When B₂Ga₃Sb₅ (I4̄m2, #119) is calculated with HSE, the calculated band gap is 0.51 eV.

We ran r²SCAN on CuNi₅Zn₂ (I4/mmm, #139) (in the CuNi₅Al₂ lattice) and found that its calculated band gap is 0.00 eV.

We ran HSE on STeZn₂ (I4̄2d, #122) and found that its calculated band gap is 2.42 eV. Experiment gives ZnS0.5Te0.5 (alloy) a band gap of 2.36 eV.

We ran HSE12 on Al₄Ge₄STe₃ (Pm, #6) and found that its calculated band gap is 1.54 eV.

When Sc2InSbO6 (R3) is calculated with TASK, the calculated band gap is 2.97 eV.

When CoMoRu₃Ti₃ (P4mm, #99) (ε_biax = +3% in the (100) plane) is calculated with HSE, the calculated band gap is 0.00 eV.

We ran GGA-PBEsol on Ga3NBi2 (P4/mmm) and found that its calculated band gap is 0.00 eV.

When cesium hexafluorobromate(V) (R3̄m, #166) is calculated with TASK, the calculated band gap is 4.83 eV.

When lithium metatantalate (R3̄c, #167) is calculated with GW (G0W0 from PBE), the calculated band gap is 4.68 eV. In the lab, LiTaO3 (R3c) shows a band gap of 4.7 eV.

We ran BEEF-vdW on NiPt₇ (Fm3̄m, #225) (opposite spins on successive (111) layers) and found that its calculated band gap is 0.00 eV.

When Cs2Zn2SbP (P-6m2) (P-6m2 order with 50% unlike pairs) is calculated with HLE16, the calculated band gap is 0.81 eV.

We ran HSE on AuCd2InSe4 (Cm) and found that its calculated band gap is 0.34 eV.

When Mg₃Pd₁₂W (P4/mmm, #123) (at 12 gigapascals) is calculated with r²SCAN, the calculated band gap is 0.00 eV.

We ran r2SCAN-L on Be₂STe (Pmc2₁, #26) and found that its calculated band gap is 2.50 eV.

When Hf4N3 (C2/m) (-3% biaxial strain in the (001) plane, other dimensions held) is calculated with r²SCAN, the calculated band gap is 0.00 eV.

We ran HSE on CdCu₂GeSe₂Te₂ (C2, #5) (ε_biax = -2.4% in the (010) plane) and found that its calculated band gap is 0.81 eV.

When Ca₂MoO₅ (C2, #5) (ε_biax = -1.5% in the (001) plane) is calculated with GGA-PBEsol, the calculated band gap is 2.94 eV.

When Ga5P3As2 (C2) (-1% biaxial strain in the (010) plane) is calculated with HSE06@PBE, the calculated band gap is 2.00 eV. Experiment gives unstrained GaAs0.4P0.6 (alloy, F-43m) a band gap of 2.1 eV (300 K).

We ran r2SCAN+D3(BJ) on S₈SnVW₂ (Imm2, #44) (ε_biax = -2.25% in the (010) plane) and found that its calculated band gap is 0.00 eV.

When zinc tin antimonide (I4̄2d, #122) is calculated with GGA-PBEsol, the calculated band gap is 0.00 eV. Experiment gives it a band gap of 0.4 eV (chalcopyrite).

We ran HSE12s on Br₃Cd₃Sb (Pm3̄m, #221) (ε_biax = -3.6% in the (111) plane) and found that its calculated band gap is 0.00 eV.

When C₉H₃Cl₂NO₂S (C2/c, #15) (at 4.5 gigapascals) is calculated with r2SCAN+D4, the calculated band gap is 2.75 eV.

We ran GGA-PBEsol on Al₂FeLa₃O₉ (Cmmm, #65) and found that its calculated band gap is 0.00 eV.

We ran HSE12s on Ag₂In₂MgSr (P3̄m1, #164) (ε_biax = +0.5% in the (0001) plane) and found that its calculated band gap is 0.00 eV.

We ran SCAN on CuGa₂Ir₄Mn (P4/mmm, #123) (remark: not the ground state) and found that its calculated band gap is 0.00 eV.

We ran HSE on bismuth oxysulphide (Pnnm, #58) and found that its calculated band gap is 1.54 eV.

We ran HSE on Cs2Hg2Te3 (C2/m) (+4.5% shear strain between [100] and [010]) and found that its calculated band gap is 0.88 eV.

We ran HSE on AlAuSe₂ (R3m, #160) and found that its calculated band gap is 0.00 eV.

We ran HSE on AlC₂GeMo₄ (P6̄m2, #187) and found that its calculated band gap is 0.00 eV.

When V3Se (I-42m) (+4.5% uniaxial strain along [001]) is calculated with SCAN+rVV10, the calculated band gap is 0.00 eV.

We ran B3PW91 on delafossite copper indium oxide (R3̄m, #166) (sheared by +3.38% between the [0001] and [112̄0] axes) and found that its calculated band gap is 2.08 eV.

When Cd6S5Te (R3) (-0.5% uniaxial strain along [1-100]) is calculated with GW (G0W0 from r2SCAN), the calculated band gap is 1.88 eV.